First-principles data

GW (G₀W₀@PBE) gives rhombohedral Li7Ag2N3 (R-3m) a computed band gap E_g of 0.90 eV. GW (G₀W₀@PBE) gives 3R-YCuO2 a computed band gap E_g of 3.73 eV. In experiments on YCuO2 (phase not stated), the optical gap is 3.5 eV. PBEsol gives triclinic K4TeO5 (P-1) a computed band gap E_g of 1.88 eV. optB88-vdW gives hcp Li (P63/mmc) (+3.6% biaxial strain in the (11-20) plane, other dimensions held) a computed band gap E_g of 0.00 eV. In the lab, unstrained Li (phase not stated) shows a band gap of 0 eV (a metal, no gap). LAK predicts that hexagonal Ru9Rh (P-6m2) (-3% biaxial strain in the (0001) plane) has a computed band gap E_g of 0.00 eV. r2SCAN gives trigonal HfW2CN2 (P3m1) (at 12 GPa) a computed band gap E_g of 0.00 eV. GW (G₀W₀@PBE) gives cubic AlAs a computed band gap E_g of 2.07 eV. When it is measured, the band gap is 2.16 eV (approximate). PBE gives orthorhombic ordered Ga0.5Al0.5N (Pmn21) (+1.2% uniaxial strain along [100]) a computed band gap E_g of 2.77 eV. PBEsol gives Cd2OSe (R-3m) a computed band gap E_g of 0.00 eV. GW (G₀W₀@PBE) gives B3 AlSb (-2.4% uniaxial strain along [110], other dimensions held) a computed band gap E_g of 1.52 eV. In the lab, unstrained AlSb (sphalerite, F-43m) shows a band gap of 1.6 eV (298 K). HSE06@PBE gives orthorhombic LiAuTe (Fddd) a computed band gap E_g of 1.84 eV. r2SCAN predicts that Zr4Co4BiSb3 (P-43m) has a computed band gap E_g of 1.17 eV. GW (G₀W₀@PBEsol) gives orthorhombic GaBO2S (Ima2) a computed band gap E_g of 3.22 eV. LDA gives orthorhombic TaHg2 (Cmmm) a computed band gap E_g of 0.00 eV. r2SCAN+rVV10 predicts that tetragonal VTeF2 (P4/mmm) (remark: not the ground state) has a computed band gap E_g of 0.00 eV. PBEsol gives Pb2TiSnO6 (I4mm) a computed band gap E_g of 2.43 eV. PBE+D3(BJ) predicts that tetragonal Ti2CS2 (I4/mmm) (at 8 GPa) has a computed band gap E_g of 0.00 eV. HSE06 gives a sheet of ordered Sn0.5Ge0.5Se (+1.5% biaxial strain in its plane) a computed band gap E_g of 1.49 eV. HSE06@PBE predicts that cubic ordered AlSb0.75P0.25 (P-43m) (P-43m order) has a computed band gap E_g of 1.44 eV. AM05 predicts that rhombohedral NaTaN2 (R-3m) (+4.5% biaxial strain in the (0001) plane) has a computed band gap E_g of 1.47 eV. HSEsol gives monoclinic In2GaN3 (Cm) a computed band gap E_g of 1.00 eV. LDA predicts that alpha-WO3 (P4/nmm) has a computed band gap E_g of 0.50 eV. Experimentally, WO3 (P21/c) has a band gap of 2.6 eV. mBJ gives cubic CaZrO3 a computed band gap E_g of 4.30 eV. HSE06@PBE predicts that monoclinic LiAlW2O8 (P2) has a computed band gap E_g of 4.83 eV. PW91 predicts that trigonal HfCrCN (P3m1) has a computed band gap E_g of 0.00 eV. r2SCAN predicts that trigonal AuAlO2 (P3m1) has a computed band gap E_g of 0.00 eV. LAK gives hexagonal Zr2Fe3Ge (P63/mmc) a computed band gap E_g of 0.00 eV. PBEsol predicts that CsCl-type VFe (-1% biaxial strain in the (001) plane) has a computed band gap E_g of 0.00 eV. optB88-vdW gives 1T-NbTe2 (P-3m1) (+2.25% shear strain between [1-100] and [0001]) a computed band gap E_g of 0.00 eV. In experiments on unstrained NbTe2 (C2/m), the band gap is 0 eV (a metal, no gap). LDA gives monoclinic ScTaBi2Cl2 (P2/m) (at 4 GPa) a computed band gap E_g of 0.00 eV. GFN1-xTB (tight binding) predicts that hexagonal ZnC6 (P6/mmm) has a computed band gap E_g of 0.00 eV. PBE predicts that orthorhombic TiSi2O6 (C222) (at 12 GPa) has a computed band gap E_g of 4.44 eV.